Calculated properties

When Fe2CoGe (F-43m) is measured, the saturation moment per atom is 1.25 μB (polycrystal, 5 K, SQUID magnetometry at 5 T). r²SCAN predicts that Fe₂CoGe (Cmcm) has a magnetization M of 1.77 Bohr magnetons per atom.
an optimally tuned hybrid (PBE-based, with a spin-orbit correction) gives Sr₁₀V₆O₂₅ (P6̄) a calculated band gap indirectness (E_dir − Eg) from the optimally tuned hybrid of 0.00 eV.
r²SCAN+rVV10 gives the (001) surface plane of CsAl₂SbTe₂ (P4̄m2) an ionization potential (semilocal DFT) of 1.60 eV and a semilocal electron affinity χ = E_vac − EC of 0.17 eV.
r²SCAN gives CsSc₂ThAsTe₃ (R3m) a modulus of elasticity in shear of 25 GPa and an elastic modulus of 63 GPa.
the study of adsorption in the RPA (on RPBE's orbitals and r²SCAN's structures) predicts that the (111) surface plane of ThPd₃ (Pm3̄m) (sites: 2) has a RPA adsorption energy of CO of -0.50 eV and an E_top − E_other for CO (RPA, most favorable other site) of -0.04 eV.
HSE gives Ba₄TiBi₄ (C2/c) a calculated band gap Eg of 1.16 eV.
r²SCAN+rVV10 predicts that Na₂Li₇Mg₃Au₆In₃Sn₃ (P3m1) has a modulus of elasticity in shear of 27 GPa and an elastic modulus of 70 GPa.
r²SCAN gives Hf₂Zr₄Fe₉Co₃ (P3̄m1) a modulus of elasticity in shear of 78 GPa and an elastic modulus of 200 GPa.
r²SCAN predicts that Ni8IrAl8Si2 (R3m) has a formation enthalpy of -0.64 eV per atom.
r²SCAN gives the (011) surface plane of TaNi (Pmma) a surface energy of 2.55 J/m2.
r²SCAN gives Lu₂Tc₃In (P6₃/mmc) a ρ of 11.17 g/cm³, an energy above the lowest-energy combination of other phases of 47 meV per atom, an atomization energy per atom of 5.26 eV per atom and a Fermi-level density of states of 0.54 per eV per atom.
r²SCAN, from the elastic constants gives MoIr₂ (P2₁/m) a longitudinal sound velocity vl (polycrystalline average) of 5.86 km s⁻¹, a S-wave velocity VS of the polycrystalline aggregate of 3.35 km s⁻¹ and a ΘD (elastic) of 454 K.
r²SCAN predicts that FeIrSi (Pnma) has a mean atomic volume of 13.7 Å^3/atom.
DD-RSH-CAM with spin-orbit coupling gives CdBe₃Te₄ (I4̄2m) a calculated band gap Eg of 2.67 eV.
r²SCAN+rVV10 gives the (011̄2) surface plane of Rh₂Sn₃S₃ (R3̄) (remark: may be polar) a surface energy of 1.27 J/m2.
r²SCAN+rVV10 gives LiSn₂O₃(OH)₃ (Cm) a formation enthalpy of -1.64 eV per atom.